{"compound": "CsScO2", "space_group": "R-3m", "method": "PBEsol", "cell volume per atom [A^3/atom]": 16}
{"compound": "Mg2SnGeAs4", "space_group": "I-4", "method": "r2SCAN", "electron effective mass [mₑ]": 0.10}
{"compound": "ω-molybdenum", "method": "HSE06", "calculated energy gap [eV]": 0.0, "experiment": "Mo (phase not stated): band gap = 0 eV (a metal, no gap)"}
{"compound": "Sr2ZnCdO2S2", "space_group": "Cm", "method": "r2SCAN+D3(BJ)", "electron effective mass [mₑ]": 0.29}
{"compound": "TaGe", "space_group": "I41md", "method": "PBEsol", "calculated energy gap [eV]": 0.0}
{"compound": "PbMgSnHgTe4", "space_group": "P2/m", "method": "HSE06", "electronic density of states near the Fermi level (within about 0.4 eV) [states/eV per atom]": 0.237}
{"compound": "TaNb3BiN3", "space_group": "Cm", "method": "LDA", "electronic density of states near the Fermi level (within about 0.2 eV) [states/eV per atom]": 0.324}
{"compound": "Fe3Mo3Pt2", "space_group": "R32", "method": "PBEsol", "c13 [GPa]": 194.6, "c33 [GPa]": 251.2, "c44 [GPa]": 110.7, "largest on-site spin moment [Bohr magnetons]": 1.438, "Poisson's ratio νH in the Hill approximation": 0.348, "longitudinal sound speed in the polycrystalline material [km s⁻¹]": 5.049}
{"compound": "Ni3In", "space_group": "P63/mmc", "system": "+4.5% biaxial strain in the (11-20) plane, other dimensions held", "method": "PBEsol+DMFT", "calculated energy gap [eV]": 0.0, "experiment": "unstrained Ni3In (P63/mmc): band gap = 0 eV (a metal, no gap)"}
{"compound": "ScAl2N3", "space_group": "I-4m2", "method": "PBEsol", "remark": "without LO-TO splitting", "ω_max(Γ) [cm^-1]": 746}
{"compound": "Hg2At3Br", "space_group": "Cm", "method": "rVV10", "compression modulus [GPa]": 14}
{"compound": "CaGaH5", "space_group": "P21", "method": "rVV10", "remark": "doubtful: it includes the strain energy of another functional's geometry", "E_f [eV/atom]": -0.2}
{"compound": "distrontium silicate (Sr2SiO4)", "space_group": "I4/mmm", "method": "HISS", "remark": "without LO-TO splitting", "ω_max(Γ) [cm^-1]": 652}
{"compound": "CuAu3Sn4Sb4", "space_group": "P-43m", "method": "HSE06", "compression modulus [GPa]": 72}
{"compound": "Mg3SnSe4", "space_group": "Cmmm", "method": "PBEsol", "Voigt–Reuss–Hill shear modulus [GPa]": 35.42, "Hill-averaged Young's modulus [GPa]": 89.33, "Poisson's ratio νH in the Hill approximation": 0.261, "longitudinal sound speed in the polycrystalline material [km s⁻¹]": 4.787, "polycrystalline transverse sound velocity [km s⁻¹]": 2.723}
{"compound": "ZrHfGe2Sb2", "space_group": "P4mm", "method": "PET-MAD-S 1.6 (machine-learned potential)", "cell volume per atom [A^3/atom]": 21}
{"compound": "YAlN2", "space_group": "I-42d", "method": "MACE-MPA-0 (machine-learned potential)", "E_f [eV/atom]": -1.4}
{"compound": "MgZnO2", "space_group": "R3m", "system": "-1.5% uniaxial deformation along [11-20]", "method": "r2SCAN", "strain energy [meV per atom]": 1.116, "tension-positive uniaxial stress [GPa]": -2.005}
{"compound": "Pb2AsI", "space_group": "R3m", "method": "vdW-DF3-opt1", "electronic density of states near the Fermi level (within about 0.2 eV) [states/eV per atom]": 0.058}
{"compound": "Ba2CaSnSeS3", "space_group": "Pm", "method": "r2SCAN", "cell volume per atom [A^3/atom]": 29}
{"compound": "SrRh2As2", "space_group": "I4/mmm", "system": "+2.4% uniaxial deformation along [001]", "method": "HSE06", "min. optical phonon freq. at Γ (imag. as negative) [cm^-1]": 91.70}
{"compound": "Cs2HgSnTe4", "space_group": "I-42m", "method": "PET-OMAD-S (machine-learned potential)", "remark": "without LO-TO splitting", "ω_max(Γ) [cm^-1]": 185}
{"compound": "indium antimony telluride (In3SbTe2)", "space_group": "Immm", "system": "under 1 GPa pressure", "method": "r2SCAN+SOC", "electronic density of states near the Fermi level (within about 0.2 eV) [states/eV per atom]": 0.273}
{"compound": "YIn2Ga2", "space_group": "I4/mmm", "method": "HSE06", "min. optical phonon freq. at Γ (imag. as negative) [cm^-1]": -50.83}